Crystal	Symmetry	Case	Functional	Remark	Electron affinity [eV]	observed
cotunnite (PbCl2)	-	(010)-oriented surface, t_film = 9.0 Å	HSE06@PBE	-	3.21	-
GeSi2N4(010) slab	P21/m, #11	t_film = 6.0 Å	PBE	-	4.61	-
zinc-blende InP	F-43m	(110) surface, 4.2 Å film	LDA	-	3.70	electron affinity 4.4 eV ((110) face, derived from the photoelectric threshold)
low cristobalite (SiO2)	-	(100)-oriented surface, t_film = 10.0 Å	LDA	-	5.65	SiO2 (phase not stated): electron affinity 0.9 eV
MgZn3O4(11-20) slab	R3m, #160	t_film = 4.8 Å	PBEsol	-	3.93	-
4H-PbI2	-	atomically thin sheet, 1 layer thick	HSE06@PBE	-	3.52	-
AgInS2(11-20) slab	R-3m, #166	t_film = 7.6 Å	HSE06@PBE	-	3.62	-
GeSb2STe3	-	atomically thin sheet	PBEsol	doubtful	4.06	-
MoWS2Se2	-	atomically thin sheet	r2SCAN	doubtful	4.30	-
InGaO3	R-3	(0001) surface, 18.8 Å film	HSE06@PBE	-	4.23	-
Sc2InY2N5(010) slab	Immm, #71	t_film = 9.3 Å	LDA	-	3.35	-
In3PAs2	Imm2	(010) surface, 6.4 Å film	PBEsol	-	4.58	-